Simulation summary

| formula | space group | case | expt. | method | remark | result |
|---|---|---|---|---|---|---|
| cubic Cd3V | Pm-3m, no. 221 | -1.5% [110] uniaxial strain | - | PBEsol+DMFT | not the ground state | largest lasting moment of a d shell in the paramagnet 3.851 μB; largest instantaneous moment of a d shell 3.997 μB |
| tetragonal Nb7Ti | I4/mmm, no. 139 | - | Nb0.875Ti0.125 (alloy, Im-3m): band gap 0 eV (a metal, no gap) | HSE06 hybrid DFT | - | calculated band gap 0.00 eV |
| hexagonal Ge2Ni3Zr | P63/mmc, no. 194 | - | - | PET-OMat-S (machine-learned potential) | - | volume 13.9 Å³/atom |
| orthorhombic CuGaV2 | Ama2, no. 40 | - | - | MACE-MPA-0 (machine-learned potential) | - | volume 13.4 Å³/atom |
| trigonal MgPbSe3Zn | P3m1, no. 156 | - | - | sX-LDA | - | calculated smallest direct gap 1.365 eV |
| tetragonal AlScTe4Zn | I-4, no. 82 | - | - | PET-OMAD-S (machine-learned potential) | - | shear modulus (Hill average) 8.44 GPa; Young's modulus (Hill average) 22.77 GPa; elastic constant C11 34.03 GPa; elastic constant C12 16.70 GPa; elastic constant C13 23.47 GPa; elastic constant C33 32.96 GPa |
| monoclinic Ag2Au4HgInMg4 | P2/m, no. 10 | - | - | HSE06 hybrid DFT | - | density of states within about 0.4 eV of the Fermi level 0.222 states/eV per atom |
| monoclinic F4Ge | C2/c, no. 15 | +3% isotropic strain within the (010) plane | - | GAM | - | mean electron mass 0.77 m_e |
| monoclinic Al6AsN5 | Cm, no. 8 | - | - | SCAN | doubtful: it includes the strain energy of another functional's geometry | energy of formation -1.27 eV/atom |
| triclinic As3Fe2P5Si8 | P1, no. 1 | ordered P1 structure with 53% unlike-atom pairs | - | PET-OMat-S (machine-learned potential) | - | energy relative to the P1 order with 58% unlike pairs -3.582 meV/atom |
| rhombohedral Ba2BiI | R-3m, no. 166 | - | - | HSE06 hybrid DFT | - | elastic constant C33 25.31 GPa; elastic constant C44 11.96 GPa; Poisson's ratio (Hill average) 0.260; longitudinal speed of sound in a polycrystal 2.532 km/s; transverse speed of sound in a polycrystal 1.443 km/s; elastic Debye temperature 131.9 K |
| rhombohedral InO6SbSc2 | R3, no. 146 | - | - | HSE06 hybrid DFT | - | volume 12.7 Å³/atom |
| monoclinic AuPd5 | C2/m, no. 12 | - | - | PET-OMat-S (machine-learned potential) | without LO-TO splitting | top optical phonon 202 cm-1 |
| orthorhombic AgAlCd2S4 | Aem2, no. 39 | - | - | SevenNet-0 (machine-learned potential) | - | bulk modulus 53 GPa |
| FeRh2S4 | P-1 | +2% uniaxial strain along [001] | - | DFT (PBEsol) | - | net moment 0.00 μB/atom |
| tetragonal FeSi2Ti2 | P4/mbm, no. 127 | +0.5% isotropic strain within the (100) plane | - | r2SCAN meta-GGA | - | net moment 0.38 μB/atom |
| cubic AsAu3Se4 | P-43m, no. 215 | - | - | BEEF-vdW | - | density of states within about 0.2 eV of the Fermi level 0.655 states/eV per atom; shear modulus (Hill average) 7.79 GPa; Young's modulus (Hill average) 22.26 GPa; elastic constant C11 57.52 GPa; elastic constant C12 48.90 GPa; elastic constant C44 11.59 GPa |
| rhombohedral CoHf2Mn3 | R-3m, no. 166 | - | - | DFT-LDA | - | net moment 0.11 μB/atom |
| Ge2MnTe4 | R-3m | +1% biaxial strain in the (0001) plane | - | r²SCAN+rVV10 | - | strain normal to the (0001) plane -0.771 % |
| orthorhombic LaOS | Cmce, no. 64 | - | volume 19.43 Å³/atom (diffraction) | PET-OMAD-S (machine-learned potential) | - | volume 19.2 Å³/atom |
| triclinic O11Sc2Si4 | P-1, no. 2 | +0.8% [100] uniaxial strain | - | evGW@r²SCAN | - | calculated smallest direct gap 8.283 eV |
| rhombohedral Al3HfPd4 | R-3m, no. 166 | -1% isotropic strain within the (0001) plane | - | r2SCAN meta-GGA | - | volume 15.2 Å³/atom |
| Ru4Cu5Al3 | P3m1 | - | - | HSE06 hybrid DFT | - | volume 12.9 Å³/atom |
| orthorhombic ordered TiSi0.5Ge0.5 | Pmmm, no. 47 | [001]–[100] shear strain: +3% | - | r2SCAN meta-GGA | - | mean distance to the nearest neighbour 2.622 Å; shortest distance from Si to its first shell of neighbours 2.622 Å; longest distance from Si to its first shell of neighbours 2.919 Å |